Calculated properties

orthorhombic MoAlP (molybdenum aluminum phosphide) (Fdd2, orthorhombic) was studied in r2SCAN, where its magnetic moment per atom equals 0.00 Bohr magnetons per atom. Within HSE06, cubic Hf-Ir-Be-Ga compound HfIrBeGa (F-43m, cubic) is found to have a magnetic moment per atom of 0.00 Bohr magnetons per atom. Sc2CuN (P4/nmm) was studied in r2SCAN, where its atomic volume equals 14.1 Å³ per atom. Within r2SCAN+D4, orthorhombic Pu2Te5 (plutonium telluride) (Cmcm, orthorhombic) is found to have an E_form of -1.08 eV per atom. Within PBEsol, the (010) face of orthorhombic YZrTaN4 (yttrium zirconium tantalum nitride) (Pnma, orthorhombic) is found to have an ionization potential of 3.01 eV. The (11-20) surface of SbAsTe2S (P3m1) was studied in r2SCAN+rVV10, where its surface energy σ equals 0.43 J m-2. Within HSE06, trigonal GeO6TeZn (P312, trigonal) is found to have a calculated direct band gap of 4.12 eV. Within r2SCAN+rVV10, monoclinic Li2MgS4Si (Pc, monoclinic) is found to have a crystallographic density Dx of 2.01 g/cm³ and an atomisation energy per atom of 4.12 eV per atom. Within r2SCAN+rVV10, Cs2Ag2Cu2TaVTe8 (P2) is found to have a largest principal value of the r2SCAN BTE lattice thermal conductivity tensor at 300 K of 0.90 W/mK. orthorhombic indium monoselenide (InSe) (Pnnm, orthorhombic) was studied in HSE06, where its calculated direct band gap equals 1.86 eV. In experiments on InSe (rhombohedral, R3m), the smallest direct gap is 1.35 eV. Within r2SCAN+rVV10, Hg3Sn (Pm-3m) is found to have a calculated band gap of 0.00 eV. tetragonal ZrPd5Si (zirconium palladium silicide) (P4/mmm, tetragonal) was studied in G₀W₀@r2SCAN, where its τe at 2 eV (G₀W₀) equals 8.4 fs, its electron inelastic mean free path λ at 2 eV in the G0W0 approximation equals 3.4 nm, its electron inelastic mean free path λ at 5 eV in the G0W0 approximation equals 1.4 nm, its hot-hole lifetime at 2 eV (G0W0) equals 20.6 fs and its inelastic scattering length of holes at 2 eV in the G0W0 approximation equals 5.8 nm. ScGa (Pm-3m) was studied in r2SCAN+rVV10, where its magnetic moment per atom equals 0.00 Bohr magnetons per atom. Within HSE06, monoclinic CdSTeZn (Cc, monoclinic) is found to have a calculated direct band gap of 1.90 eV, a crystallographic density Dx of 5.21 g/cm³ and an E_compound − E_competing phases of 78 meV per atom. Within r2SCAN, trigonal C4HgSi4 (P3m1, trigonal) is found to have an atomic volume of 11.9 Å³ per atom. the (101) triclinic Cs-Hg-Cd-Sn compound Cs4HgCdSn2 surface (P-1, triclinic) was studied in r2SCAN+rVV10, where its surface energy σ equals 0.25 J m-2. the (100) monoclinic DyLaO5S2Ti2 surface (C2/m, monoclinic) was studied in r2SCAN (remark: 4f levels left out), where its ionization potential equals 6.58 eV. triclinic BBrC20F14 (P-1, triclinic) was studied in r2SCAN+D4, where its G-modulus equals 4 GPa and its E equals 10 GPa. CuMn3Te4 (P-43m) was studied in r2SCAN, where its G-modulus equals 11 GPa and its E equals 30 GPa. Within the Boltzmann equation for a metal (r2SCAN, scaled by Ziman's formula, with PBEsol's spin-orbit correction), KY4Bi2Te3 (R-3m) (spin-orbit: if heavy) is found to have an electrical resistivity due to phonon scattering at 77 K in the Ziman approximation, using r2SCAN with any correction for spin-orbit interaction of 15.26 μΩ cm. Within r2SCAN+rVV10, the (11-20) surface of Y4Rh3PtSbTe3 (R3m) is found to have a surface energy σ of 1.48 J m-2. Within r2SCAN, monoclinic As2Pt13S24 (C2/m, monoclinic) is found to have a crystallographic density Dx of 7.26 g/cm³, an E_compound − E_competing phases of 18 meV per atom and an atomisation energy per atom of 4.30 eV per atom. CH2O2F2·HF (P-1) was studied in r2SCAN+rVV10, where its calculated direct band gap equals 8.32 eV. trigonal W2Se7 (tungsten selenide) (P3, trigonal) was studied in r2SCAN, where its electronic dielectric permittivity εel (r2SCAN meta-GGA) equals 11.67. PdPo7O16 (C2) was studied in r2SCAN, where its bulk modulus B equals 67 GPa. Within Boltzmann equation in PET-MAD, on a structure that the potential relaxed and DFT didn't, monoclinic CaInLuSrTe4 (P2/m, monoclinic) (temperature: 300) is found to have a fractional contribution of the wave-like channel to κph at T = 300 K from the BTE using a machine-learning potential (MLP) of 11.62 %, a MLIP-BTE ratio of four-phonon to total scattering for heat-conducting modes at T = 300 K of 16.4 %, a MLIP-BTE mean free path Λ50 at 50% thermal conductivity accumulation at 300 K of 9.1 nm, a MLIP lattice thermal conductivity in the a direction at 300 K from the phonon BTE of 1.32 W/mK, a BTE-calculated LTC along the b axis at 300 K using a machine-learning force field (MLFF) of 1.42 W/mK and a c-axis κ_lat at 300 K from Boltzmann transport with a machine-learned force field of 1.21 W/mK. Within r2SCAN, tetragonal Hf-Zn-Ga compound HfZnGa2 (P4/mmm, tetragonal) is found to have an atomic volume of 16.1 Å³ per atom. YMg3Hf12C4N12 (Im-3m) was studied in r2SCAN, where its polarization contrast in reflectance at 555 nm equals 0 points. tetragonal Al2Ga3Mn2Ni8Si (P4mm, tetragonal) was studied in Meep, on r2SCAN, where its contrast of the reticle's dense line/space pattern equals 96.5 % and its two-pitch best-focus delta of the mask equals 5.5 nm. rhombohedral sodium indate (NaInO2) (R-3m, rhombohedral) was studied in HSE06, where its calculated band gap equals 3.65 eV. Measurements on NaInO2 (R-3m) find a band gap of 3.9 eV (rhombohedral delafossite, powder, diffuse reflectance spectroscopy). 2H-LiSe2Ta (carriers: holes) was studied in full matrix elements in PBEsol, on HSE06's bands, where its hole mobility calculated with full matrix elements equals 230 cm² V⁻¹ s⁻¹. Cu2MoO4 (I-4) was studied in r2SCAN+U, where its atomic volume equals 13.8 Å³ per atom.